Formula, Symmetry, Case, Theory, Remark, Result, experiment
CeHfO4, "P2/c, No. 13", temperature: 300, "Boltzmann equation in PET-OMat, on a structure that the potential relaxed and DFT didn't", -, "directionally averaged lattice contribution to the thermal conductivity at 300 K (MLFF + BTE) 4.28 W/m-K; phonon thermal conductivity in the direction of highest conductivity at 300 K from Boltzmann transport calculations with an ML potential 5.26 W/m-K; smallest principal value of the MLIP-based BTE lattice thermal conductivity tensor at 300 K 3.45 W/m-K; κ_L anisotropy (max/min) at 300 K from the phonon BTE with an ML potential 1.52; isotopically pure mean κ_L at 300 K (MLIP, BTE) 4.29 W/m-K; mean relative phonon linewidth at 300 K (BTE, machine-learning potential) 2.82 %", -
CdAs2, Pna21, temperature: 300, "Boltzmann equation in PET-MAD, on a structure that the potential relaxed and DFT didn't", -, "directionally averaged lattice contribution to the thermal conductivity at 300 K (MLFF + BTE) 3.82 W/m-K; phonon thermal conductivity in the direction of highest conductivity at 300 K from Boltzmann transport calculations with an ML potential 4.07 W/m-K; smallest principal value of the MLIP-based BTE lattice thermal conductivity tensor at 300 K 3.58 W/m-K; κ_L anisotropy (max/min) at 300 K from the phonon BTE with an ML potential 1.14; isotopically pure mean κ_L at 300 K (MLIP, BTE) 3.85 W/m-K; mean relative phonon linewidth at 300 K (BTE, machine-learning potential) 1.87 %", -
CuBe2GaTe4, "I-42m, No. 121", temperature: 300, "Boltzmann equation in PET-MAD, on a structure that the potential relaxed and DFT didn't", -, "directionally averaged lattice contribution to the thermal conductivity at 300 K (MLFF + BTE) 17.93 W/m-K; phonon thermal conductivity in the direction of highest conductivity at 300 K from Boltzmann transport calculations with an ML potential 18.93 W/m-K; smallest principal value of the MLIP-based BTE lattice thermal conductivity tensor at 300 K 15.94 W/m-K; κ_L anisotropy (max/min) at 300 K from the phonon BTE with an ML potential 1.19; isotopically pure mean κ_L at 300 K (MLIP, BTE) 18.85 W/m-K; mean relative phonon linewidth at 300 K (BTE, machine-learning potential) 1.09 %", -
CaSnO3, "R-3, No. 148", temperature: 300, "Boltzmann equation in PET-MAD, on a structure that the potential relaxed and DFT didn't", -, "directionally averaged lattice contribution to the thermal conductivity at 300 K (MLFF + BTE) 11.65 W/m-K; phonon thermal conductivity in the direction of highest conductivity at 300 K from Boltzmann transport calculations with an ML potential 12.78 W/m-K; smallest principal value of the MLIP-based BTE lattice thermal conductivity tensor at 300 K 9.38 W/m-K; κ_L anisotropy (max/min) at 300 K from the phonon BTE with an ML potential 1.36; isotopically pure mean κ_L at 300 K (MLIP, BTE) 11.83 W/m-K; mean relative phonon linewidth at 300 K (BTE, machine-learning potential) 1.52 %", "CaSnO3 (Pnma): thermal conductivity 0.0333 W/(cm K) (338.6 K, specimen density 5.08 g/cm3, 0.57% water absorption)"
CuGaS2, "I-42d, No. 122", temperature: 300, "Boltzmann equation in PET-MAD, on a structure that the potential relaxed and DFT didn't", -, "directionally averaged lattice contribution to the thermal conductivity at 300 K (MLFF + BTE) 7.61 W/m-K; phonon thermal conductivity in the direction of highest conductivity at 300 K from Boltzmann transport calculations with an ML potential 7.68 W/m-K; smallest principal value of the MLIP-based BTE lattice thermal conductivity tensor at 300 K 7.58 W/m-K; κ_L anisotropy (max/min) at 300 K from the phonon BTE with an ML potential 1.01; isotopically pure mean κ_L at 300 K (MLIP, BTE) 7.65 W/m-K; mean relative phonon linewidth at 300 K (BTE, machine-learning potential) 3.17 %", thermal conductivity 9.3 W/(m K) (295 K)
Cs3ScTe3, "Cmce, No. 64", temperature: 300, "Boltzmann equation in PET-MAD, on a structure that the potential relaxed and DFT didn't", -, "directionally averaged lattice contribution to the thermal conductivity at 300 K (MLFF + BTE) 0.21 W/m-K; phonon thermal conductivity in the direction of highest conductivity at 300 K from Boltzmann transport calculations with an ML potential 0.26 W/m-K; smallest principal value of the MLIP-based BTE lattice thermal conductivity tensor at 300 K 0.17 W/m-K; κ_L anisotropy (max/min) at 300 K from the phonon BTE with an ML potential 1.47; isotopically pure mean κ_L at 300 K (MLIP, BTE) 0.21 W/m-K; mean relative phonon linewidth at 300 K (BTE, machine-learning potential) 6.58 %", -
LiCaInP2, "P3m1, No. 156", temperature: 300, "Boltzmann equation in PET-MAD, on a structure that the potential relaxed and DFT didn't", -, "directionally averaged lattice contribution to the thermal conductivity at 300 K (MLFF + BTE) 5.78 W/m-K; phonon thermal conductivity in the direction of highest conductivity at 300 K from Boltzmann transport calculations with an ML potential 6.43 W/m-K; smallest principal value of the MLIP-based BTE lattice thermal conductivity tensor at 300 K 4.48 W/m-K; κ_L anisotropy (max/min) at 300 K from the phonon BTE with an ML potential 1.44; isotopically pure mean κ_L at 300 K (MLIP, BTE) 5.81 W/m-K; mean relative phonon linewidth at 300 K (BTE, machine-learning potential) 1.69 %", -
WTe3O12, "R-3, No. 148", temperature: 300, "Boltzmann equation in PET-MAD, on a structure that the potential relaxed and DFT didn't", -, "directionally averaged lattice contribution to the thermal conductivity at 300 K (MLFF + BTE) 29.53 W/m-K; phonon thermal conductivity in the direction of highest conductivity at 300 K from Boltzmann transport calculations with an ML potential 35.40 W/m-K; smallest principal value of the MLIP-based BTE lattice thermal conductivity tensor at 300 K 26.60 W/m-K; κ_L anisotropy (max/min) at 300 K from the phonon BTE with an ML potential 1.33; isotopically pure mean κ_L at 300 K (MLIP, BTE) 30.06 W/m-K; mean relative phonon linewidth at 300 K (BTE, machine-learning potential) 1.00 %", -
YPS, "Pnma, No. 62", temperature: 300, "Boltzmann equation in PET-MAD, on a structure that the potential relaxed and DFT didn't", -, "directionally averaged lattice contribution to the thermal conductivity at 300 K (MLFF + BTE) 6.02 W/m-K; phonon thermal conductivity in the direction of highest conductivity at 300 K from Boltzmann transport calculations with an ML potential 8.53 W/m-K; smallest principal value of the MLIP-based BTE lattice thermal conductivity tensor at 300 K 3.39 W/m-K; κ_L anisotropy (max/min) at 300 K from the phonon BTE with an ML potential 2.51; isotopically pure mean κ_L at 300 K (MLIP, BTE) 6.05 W/m-K; mean relative phonon linewidth at 300 K (BTE, machine-learning potential) 1.01 %", -
Cs2ZrO3, "Cmcm, No. 63", temperature: 300, "Boltzmann equation in PET-MAD, on a structure that the potential relaxed and DFT didn't", -, "directionally averaged lattice contribution to the thermal conductivity at 300 K (MLFF + BTE) 1.63 W/m-K; phonon thermal conductivity in the direction of highest conductivity at 300 K from Boltzmann transport calculations with an ML potential 3.22 W/m-K; smallest principal value of the MLIP-based BTE lattice thermal conductivity tensor at 300 K 0.77 W/m-K; κ_L anisotropy (max/min) at 300 K from the phonon BTE with an ML potential 4.17; isotopically pure mean κ_L at 300 K (MLIP, BTE) 1.65 W/m-K; mean relative phonon linewidth at 300 K (BTE, machine-learning potential) 5.24 %", -
TlGaAl2S5, "Pna21, No. 33", temperature: 300, "Boltzmann equation in PET-MAD, on a structure that the potential relaxed and DFT didn't", -, "directionally averaged lattice contribution to the thermal conductivity at 300 K (MLFF + BTE) 0.46 W/m-K; phonon thermal conductivity in the direction of highest conductivity at 300 K from Boltzmann transport calculations with an ML potential 0.62 W/m-K; smallest principal value of the MLIP-based BTE lattice thermal conductivity tensor at 300 K 0.35 W/m-K; κ_L anisotropy (max/min) at 300 K from the phonon BTE with an ML potential 1.78; isotopically pure mean κ_L at 300 K (MLIP, BTE) 0.47 W/m-K; mean relative phonon linewidth at 300 K (BTE, machine-learning potential) 6.00 %", -
TaVO4, P42, temperature: 300, "Boltzmann equation in PET-OMat, on a structure that the potential relaxed and DFT didn't", -, "directionally averaged lattice contribution to the thermal conductivity at 300 K (MLFF + BTE) 6.16 W/m-K; phonon thermal conductivity in the direction of highest conductivity at 300 K from Boltzmann transport calculations with an ML potential 6.76 W/m-K; smallest principal value of the MLIP-based BTE lattice thermal conductivity tensor at 300 K 5.85 W/m-K; κ_L anisotropy (max/min) at 300 K from the phonon BTE with an ML potential 1.16; isotopically pure mean κ_L at 300 K (MLIP, BTE) 6.16 W/m-K; mean relative phonon linewidth at 300 K (BTE, machine-learning potential) 1.80 %", -
AgBa2CaHf3TaO12, "P1, No. 1", temperature: 300, "Boltzmann equation in PET-MAD, on a structure that the potential relaxed and DFT didn't", -, "directionally averaged lattice contribution to the thermal conductivity at 300 K (MLFF + BTE) 1.76 W/m-K; phonon thermal conductivity in the direction of highest conductivity at 300 K from Boltzmann transport calculations with an ML potential 1.82 W/m-K; smallest principal value of the MLIP-based BTE lattice thermal conductivity tensor at 300 K 1.70 W/m-K; κ_L anisotropy (max/min) at 300 K from the phonon BTE with an ML potential 1.07; isotopically pure mean κ_L at 300 K (MLIP, BTE) 1.76 W/m-K; relative weight of the Wigner coherence term in κ_lat at 300 K (BTE with an ML interatomic potential) 43.79 %", -
Y4Cu2O7, "C2/m, No. 12", temperature: 300, "Boltzmann equation in PET-MAD, on a structure that the potential relaxed and DFT didn't", -, "directionally averaged lattice contribution to the thermal conductivity at 300 K (MLFF + BTE) 6.65 W/m-K; phonon thermal conductivity in the direction of highest conductivity at 300 K from Boltzmann transport calculations with an ML potential 6.83 W/m-K; smallest principal value of the MLIP-based BTE lattice thermal conductivity tensor at 300 K 6.48 W/m-K; κ_L anisotropy (max/min) at 300 K from the phonon BTE with an ML potential 1.05; isotopically pure mean κ_L at 300 K (MLIP, BTE) 6.70 W/m-K; mean relative phonon linewidth at 300 K (BTE, machine-learning potential) 1.93 %", -
VSbO4, "I41md, No. 109", "temperature: 300, grain: 50", "Boltzmann equation in PET-OMat, on a structure that the potential relaxed and DFT didn't", without scattering by spins, "directionally averaged lattice contribution to the thermal conductivity at 300 K (MLFF + BTE) 24.87 W/m-K; phonon thermal conductivity in the direction of highest conductivity at 300 K from Boltzmann transport calculations with an ML potential 30.44 W/m-K; smallest principal value of the MLIP-based BTE lattice thermal conductivity tensor at 300 K 22.08 W/m-K; κ_L anisotropy (max/min) at 300 K from the phonon BTE with an ML potential 1.38; isotopically pure mean κ_L at 300 K (MLIP, BTE) 25.03 W/m-K; phonon thermal conductivity along a at 300 K from the BTE with MLIP force constants 22.08 W/m-K", -
Li2Ca7O8, "P-3m1, No. 164", "temperature: 300, grain: 20", "Boltzmann equation in PET-MAD, on a structure that the potential relaxed and DFT didn't", -, "directionally averaged lattice contribution to the thermal conductivity at 300 K (MLFF + BTE) 11.92 W/m-K; phonon thermal conductivity in the direction of highest conductivity at 300 K from Boltzmann transport calculations with an ML potential 13.03 W/m-K; smallest principal value of the MLIP-based BTE lattice thermal conductivity tensor at 300 K 9.70 W/m-K; κ_L anisotropy (max/min) at 300 K from the phonon BTE with an ML potential 1.34; isotopically pure mean κ_L at 300 K (MLIP, BTE) 12.17 W/m-K; mean relative phonon linewidth at 300 K (BTE, machine-learning potential) 2.14 %", -
YScO2HF, R3m, temperature: 300, "Boltzmann equation in PET-MAD, on a structure that the potential relaxed and DFT didn't", -, "directionally averaged lattice contribution to the thermal conductivity at 300 K (MLFF + BTE) 4.19 W/m-K; phonon thermal conductivity in the direction of highest conductivity at 300 K from Boltzmann transport calculations with an ML potential 5.04 W/m-K; smallest principal value of the MLIP-based BTE lattice thermal conductivity tensor at 300 K 3.76 W/m-K; κ_L anisotropy (max/min) at 300 K from the phonon BTE with an ML potential 1.34; isotopically pure mean κ_L at 300 K (MLIP, BTE) 4.20 W/m-K; mean relative phonon linewidth at 300 K (BTE, machine-learning potential) 5.79 %", -
Cu2SeO4, "P213, No. 198", temperature: 300, "Boltzmann equation in PET-OMat, on a structure that the potential relaxed and DFT didn't", -, "directionally averaged lattice contribution to the thermal conductivity at 300 K (MLFF + BTE) 0.97 W/m-K; phonon thermal conductivity in the direction of highest conductivity at 300 K from Boltzmann transport calculations with an ML potential 0.97 W/m-K; smallest principal value of the MLIP-based BTE lattice thermal conductivity tensor at 300 K 0.97 W/m-K; κ_L anisotropy (max/min) at 300 K from the phonon BTE with an ML potential 1.00; isotopically pure mean κ_L at 300 K (MLIP, BTE) 0.97 W/m-K; mean relative phonon linewidth at 300 K (BTE, machine-learning potential) 5.44 %", -
Sr3UO6, "R-3, No. 148", temperature: 300, "Boltzmann equation in PET-OMat, on a structure that the potential relaxed and DFT didn't", -, "directionally averaged lattice contribution to the thermal conductivity at 300 K (MLFF + BTE) 4.76 W/m-K; phonon thermal conductivity in the direction of highest conductivity at 300 K from Boltzmann transport calculations with an ML potential 4.93 W/m-K; smallest principal value of the MLIP-based BTE lattice thermal conductivity tensor at 300 K 4.43 W/m-K; κ_L anisotropy (max/min) at 300 K from the phonon BTE with an ML potential 1.11; isotopically pure mean κ_L at 300 K (MLIP, BTE) 4.77 W/m-K; mean relative phonon linewidth at 300 K (BTE, machine-learning potential) 2.54 %", -
CaTiCl6, "R-3, No. 148", temperature: 300, "Boltzmann equation in PET-MAD, on a structure that the potential relaxed and DFT didn't", -, "directionally averaged lattice contribution to the thermal conductivity at 300 K (MLFF + BTE) 1.71 W/m-K; phonon thermal conductivity in the direction of highest conductivity at 300 K from Boltzmann transport calculations with an ML potential 1.88 W/m-K; smallest principal value of the MLIP-based BTE lattice thermal conductivity tensor at 300 K 1.63 W/m-K; κ_L anisotropy (max/min) at 300 K from the phonon BTE with an ML potential 1.15; isotopically pure mean κ_L at 300 K (MLIP, BTE) 1.72 W/m-K; mean relative phonon linewidth at 300 K (BTE, machine-learning potential) 4.60 %", -
ZnAlAsSe, "Pmm2, No. 25", temperature: 300, "Boltzmann equation in PET-MAD, on a structure that the potential relaxed and DFT didn't", -, "directionally averaged lattice contribution to the thermal conductivity at 300 K (MLFF + BTE) 17.88 W/m-K; phonon thermal conductivity in the direction of highest conductivity at 300 K from Boltzmann transport calculations with an ML potential 21.34 W/m-K; smallest principal value of the MLIP-based BTE lattice thermal conductivity tensor at 300 K 14.88 W/m-K; κ_L anisotropy (max/min) at 300 K from the phonon BTE with an ML potential 1.43; isotopically pure mean κ_L at 300 K (MLIP, BTE) 18.37 W/m-K; mean relative phonon linewidth at 300 K (BTE, machine-learning potential) 1.01 %", -
Cu2HgTiTe4, P-42m, temperature: 300, "Boltzmann equation in PET-MAD, on a structure that the potential relaxed and DFT didn't", -, "directionally averaged lattice contribution to the thermal conductivity at 300 K (MLFF + BTE) 1.34 W/m-K; phonon thermal conductivity in the direction of highest conductivity at 300 K from Boltzmann transport calculations with an ML potential 1.41 W/m-K; smallest principal value of the MLIP-based BTE lattice thermal conductivity tensor at 300 K 1.20 W/m-K; κ_L anisotropy (max/min) at 300 K from the phonon BTE with an ML potential 1.18; isotopically pure mean κ_L at 300 K (MLIP, BTE) 1.36 W/m-K; mean relative phonon linewidth at 300 K (BTE, machine-learning potential) 2.80 %", -
PtSn2O6, "P42/mnm, No. 136", temperature: 300, "Boltzmann equation in PET-MAD, on a structure that the potential relaxed and DFT didn't", -, "directionally averaged lattice contribution to the thermal conductivity at 300 K (MLFF + BTE) 24.83 W/m-K; phonon thermal conductivity in the direction of highest conductivity at 300 K from Boltzmann transport calculations with an ML potential 29.80 W/m-K; smallest principal value of the MLIP-based BTE lattice thermal conductivity tensor at 300 K 22.34 W/m-K; κ_L anisotropy (max/min) at 300 K from the phonon BTE with an ML potential 1.33; isotopically pure mean κ_L at 300 K (MLIP, BTE) 25.58 W/m-K; mean relative phonon linewidth at 300 K (BTE, machine-learning potential) 0.72 %", -
Ba6CdMn4O15, "R32, No. 155", temperature: 300, "Boltzmann equation in PET-OMat, on a structure that the potential relaxed and DFT didn't", -, "directionally averaged lattice contribution to the thermal conductivity at 300 K (MLFF + BTE) 1.91 W/m-K; phonon thermal conductivity in the direction of highest conductivity at 300 K from Boltzmann transport calculations with an ML potential 2.66 W/m-K; smallest principal value of the MLIP-based BTE lattice thermal conductivity tensor at 300 K 1.53 W/m-K; κ_L anisotropy (max/min) at 300 K from the phonon BTE with an ML potential 1.74; isotopically pure mean κ_L at 300 K (MLIP, BTE) 1.91 W/m-K; mean relative phonon linewidth at 300 K (BTE, machine-learning potential) 3.34 %", -
BeGaB, "F-43m, No. 216", temperature: 300, "Boltzmann equation in PET-MAD, on a structure that the potential relaxed and DFT didn't", -, "directionally averaged lattice contribution to the thermal conductivity at 300 K (MLFF + BTE) 19.51 W/m-K; phonon thermal conductivity in the direction of highest conductivity at 300 K from Boltzmann transport calculations with an ML potential 19.51 W/m-K; smallest principal value of the MLIP-based BTE lattice thermal conductivity tensor at 300 K 19.51 W/m-K; κ_L anisotropy (max/min) at 300 K from the phonon BTE with an ML potential 1.00; isotopically pure mean κ_L at 300 K (MLIP, BTE) 21.14 W/m-K; mean relative phonon linewidth at 300 K (BTE, machine-learning potential) 1.34 %", -
BaCd2Sb2, "P-3m1, No. 164", temperature: 300, "Boltzmann equation in PET-MAD, on a structure that the potential relaxed and DFT didn't", -, "directionally averaged lattice contribution to the thermal conductivity at 300 K (MLFF + BTE) 2.24 W/m-K; phonon thermal conductivity in the direction of highest conductivity at 300 K from Boltzmann transport calculations with an ML potential 2.55 W/m-K; smallest principal value of the MLIP-based BTE lattice thermal conductivity tensor at 300 K 1.61 W/m-K; κ_L anisotropy (max/min) at 300 K from the phonon BTE with an ML potential 1.59; isotopically pure mean κ_L at 300 K (MLIP, BTE) 2.25 W/m-K; mean relative phonon linewidth at 300 K (BTE, machine-learning potential) 2.89 %", -
ZnTaWN3, "R3m, No. 160", temperature: 300, "Boltzmann equation in PET-MAD, on a structure that the potential relaxed and DFT didn't", without scattering by electrons, "directionally averaged lattice contribution to the thermal conductivity at 300 K (MLFF + BTE) 39.25 W/m-K; phonon thermal conductivity in the direction of highest conductivity at 300 K from Boltzmann transport calculations with an ML potential 51.45 W/m-K; smallest principal value of the MLIP-based BTE lattice thermal conductivity tensor at 300 K 14.86 W/m-K; κ_L anisotropy (max/min) at 300 K from the phonon BTE with an ML potential 3.46; isotopically pure mean κ_L at 300 K (MLIP, BTE) 43.94 W/m-K; phonon thermal conductivity along a at 300 K from the BTE with MLIP force constants 51.45 W/m-K", -
AlIrWO6, P312, temperature: 300, "Boltzmann equation in PET-MAD, on a structure that the potential relaxed and DFT didn't", -, "directionally averaged lattice contribution to the thermal conductivity at 300 K (MLFF + BTE) 21.61 W/m-K; phonon thermal conductivity in the direction of highest conductivity at 300 K from Boltzmann transport calculations with an ML potential 21.67 W/m-K; smallest principal value of the MLIP-based BTE lattice thermal conductivity tensor at 300 K 21.58 W/m-K; κ_L anisotropy (max/min) at 300 K from the phonon BTE with an ML potential 1.00; isotopically pure mean κ_L at 300 K (MLIP, BTE) 21.73 W/m-K; mean relative phonon linewidth at 300 K (BTE, machine-learning potential) 1.00 %", -
HfO, P-62m, temperature: 300, "Boltzmann equation in PET-MAD, on a structure that the potential relaxed and DFT didn't", without scattering by electrons, "directionally averaged lattice contribution to the thermal conductivity at 300 K (MLFF + BTE) 42.83 W/m-K; phonon thermal conductivity in the direction of highest conductivity at 300 K from Boltzmann transport calculations with an ML potential 50.03 W/m-K; smallest principal value of the MLIP-based BTE lattice thermal conductivity tensor at 300 K 39.22 W/m-K; κ_L anisotropy (max/min) at 300 K from the phonon BTE with an ML potential 1.28; isotopically pure mean κ_L at 300 K (MLIP, BTE) 49.05 W/m-K; phonon thermal conductivity along a at 300 K from the BTE with MLIP force constants 39.22 W/m-K", -
Mg4Al2CN6, "R-3m, No. 166", temperature: 300, "Boltzmann equation in PET-MAD, on a structure that the potential relaxed and DFT didn't", -, "directionally averaged lattice contribution to the thermal conductivity at 300 K (MLFF + BTE) 7.96 W/m-K; phonon thermal conductivity in the direction of highest conductivity at 300 K from Boltzmann transport calculations with an ML potential 9.33 W/m-K; smallest principal value of the MLIP-based BTE lattice thermal conductivity tensor at 300 K 5.20 W/m-K; κ_L anisotropy (max/min) at 300 K from the phonon BTE with an ML potential 1.79; isotopically pure mean κ_L at 300 K (MLIP, BTE) 8.09 W/m-K; mean relative phonon linewidth at 300 K (BTE, machine-learning potential) 1.89 %", -
Na2PbNiO4, "C2/c, No. 15", temperature: 300, "Boltzmann equation in PET-OMat, on a structure that the potential relaxed and DFT didn't", -, "directionally averaged lattice contribution to the thermal conductivity at 300 K (MLFF + BTE) 3.05 W/m-K; phonon thermal conductivity in the direction of highest conductivity at 300 K from Boltzmann transport calculations with an ML potential 3.28 W/m-K; smallest principal value of the MLIP-based BTE lattice thermal conductivity tensor at 300 K 2.90 W/m-K; κ_L anisotropy (max/min) at 300 K from the phonon BTE with an ML potential 1.13; isotopically pure mean κ_L at 300 K (MLIP, BTE) 3.05 W/m-K; mean relative phonon linewidth at 300 K (BTE, machine-learning potential) 2.84 %", -
KSr10GeSb9, "Iba2, No. 45", temperature: 300, "Boltzmann equation in PET-MAD, on a structure that the potential relaxed and DFT didn't", -, "directionally averaged lattice contribution to the thermal conductivity at 300 K (MLFF + BTE) 0.41 W/m-K; phonon thermal conductivity in the direction of highest conductivity at 300 K from Boltzmann transport calculations with an ML potential 0.42 W/m-K; smallest principal value of the MLIP-based BTE lattice thermal conductivity tensor at 300 K 0.40 W/m-K; κ_L anisotropy (max/min) at 300 K from the phonon BTE with an ML potential 1.04; isotopically pure mean κ_L at 300 K (MLIP, BTE) 0.41 W/m-K; mean relative phonon linewidth at 300 K (BTE, machine-learning potential) 3.56 %", -